DFT results

[LDA] cubic BiI (bismuth(I) iodide) (F-43m): V/N = 49 Å3/atom; vs expt.: BiI (C2/m): volume = 39.78 Å³/atom (diffraction)
[MACE-MPA-0 (machine-learned potential)] hexagonal Ti5Ge (P-62m): V/N = 16 Å3/atom
[r2SCAN] orthorhombic MnFe5Pd2 (Pmmm), +2% biaxial strain parallel to (001): V/N = 13 Å3/atom
[HSE12] tetragonal BaMn2Si2 (I4/mmm) (remark: doubtful: it relaxed to a cell whose proportions differ from the given one's by over 8%): V/N = 22 Å3/atom
[r2SCAN] Sc4CP2 (I4/mmm): V/N = 18 Å3/atom
[SOGGA] Cd2Sn2PSb3 (C2): V/N = 31 Å3/atom
[r2SCAN] PdAuCu2In8 (I4/mmm): V/N = 22 Å3/atom
[r2SCAN] orthorhombic SrLaVO4 (Fmm2): V/N = 13 Å3/atom
[HSE06] monoclinic KZn2I5 (C2): V/N = 44 Å3/atom
[PBEsol] orthorhombic Eu2MgZnAl6 (C222), +1.5% biaxial strain parallel to (100): V/N = 21 Å3/atom
[r2SCAN] cubic Tl6AlGaPtO8 (F-43m): V/N = 16 Å3/atom
[Stillinger-Weber (force field)] orthorhombic Hg4SSe2Te (Pmm2), under 2 GPa: V/N = 28 Å3/atom
[CHGNet 0.3.0+D3(BJ) (machine-learned potential)] triclinic C6H11NSe5 (P1): V/N = 12 Å3/atom
[r2SCAN] orthorhombic Ti2Pd3NiGe3 (Amm2), -1.5% biaxial strain parallel to (001): V/N = 15 Å3/atom
[MS-B86bl] TiRh4Al5 (P4/mmm): V/N = 14 Å3/atom
[r2SCAN+rVV10] monoclinic Zr4Se3Te5 (Cm): V/N = 30 Å3/atom
[r2SCAN+D3(BJ)] orthorhombic ZrSPo (Pnma), +3% axial strain in the [100] direction: V/N = 29 Å3/atom
[r2SCAN] Zr3In2S6 (C2/m), -2.25% biaxial strain in the (010) plane: V/N = 23 Å3/atom
[PET-OMAD-S (machine-learned potential)] Ir7Pt (Fmm2): V/N = 14 Å3/atom
[PBEsol] cubic TbPtSb (F-43m): V/N = 23 Å3/atom
[r2SCAN] tetragonal VCr5Sn2 (P-4m2): V/N = 14 Å3/atom
[HSE06] tetragonal Sr2Ni3ZnGe4 (P-4m2): V/N = 18 Å3/atom
[PBEsol] defect chalcopyrite CdAl2Se4 (I-4), -0.8% biaxial strain in the (001) plane: V/N = 25 Å3/atom; vs expt.: unstrained CdAl2Se4 (I-4): volume = 25.20 Å³/atom (diffraction)
[PBEsol] RuCuZn2 (R-3m): V/N = 13 Å3/atom
[r2SCAN+D3(BJ)] tetragonal RbCl2 (I4/mmm), +3% biaxial strain parallel to (110): V/N = 36 Å3/atom
[HSE06+D3] hexagonal CHCl3 (trichloromethane) (P63), under 8 GPa: V/N = 15 Å3/atom
[PBEsol] orthorhombic PtCo5Al6 (Cmmm): V/N = 12 Å3/atom
[SG4] rhombohedral HgGaSbTe (R3m): V/N = 31 Å3/atom
[r2SCAN] hexagonal Y3Sc3RhPbSi (P-6), -2.4% biaxial strain parallel to (0001): V/N = 24 Å3/atom
[PBEsol] La2CoIn8 (P4/mmm): V/N = 24 Å3/atom
[PBEsol] orthorhombic Pt3Pd2In (Fddd), -1% biaxial strain parallel to (001): V/N = 15 Å3/atom
[PBEsol] K2BaSnI6 (R3): V/N = 47 Å3/atom